Simulation summary

crystal	space group	case	theory	volume [Å^3/atom]	experiment
ordered Cs$_{0.5}$Na$_{0.5}$BeF$_3$	P2$_1$	-	r2SCAN	16	-
Al2 Li2 Ni1 Y1	Cmcm	-	PBE	19	-
Au1 Ba1 Sb1	P6$_3$/mmc	-	r2SCAN	31	volume 30.23 Å³/atom (diffraction)
Co1 F6 Fe1 Mn1	Cm	-	r2SCAN+U	13	-
CaRhBi	I4/mmm	no spin	r2SCAN	24	-
Pt1 Rb2	Fm-3m	-	r2SCAN+rVV10	39	-
Ni5 Sb2	C2/m	-	r2SCAN	13	Ni5 Sb2 (C2): volume 13.62 Å³/atom (diffraction)
P4O8	C2/c	-	rev-vdW-DF2	14	-
Ag3 Au1 Te2	P2$_1$	-	r2SCAN+rVV10	23	Ag3 Au1 Te2 (I4132): volume 23.30 Å³/atom (diffraction)
Mn1 S5 Sc4	I4/m	-	r2SCAN+rVV10	17	-
NiReO4	C2/m	-	r2SCAN	10	-
Cu1 La2 Pt1 Sn4	I-42m	-	r2SCAN	25	-